First-principles data

crystal; space group; case; method; result; experimental value
zinc-blende gallium antimonide; F-43m; -; r2SCAN0; calculated smallest direct gap 1.825 eV; band gap = 0.67 eV
Hf3InN; Pm-3m; on the lattice of Ti3InN; r2SCAN; "mean distance to the nearest neighbour 2.267 Å; mean distance from the Hf site to its 2 nearest neighbours 2.094 Å"; -
V4C3; Cmmm; -; PBEsol; formation energy -0.58 eV per atom; -
Ag2SnPbBr6; Cm; -1% (001) biaxial strain; r2SCAN; "lattice constant a 11.92 Å; lattice constant b 8.808 Å; lattice constant c 7.929 Å; density 4.646 g/cm³; mean distance to the nearest neighbour 2.750 Å; shortest distance from Br to its first shell of neighbours 2.635 Å"; -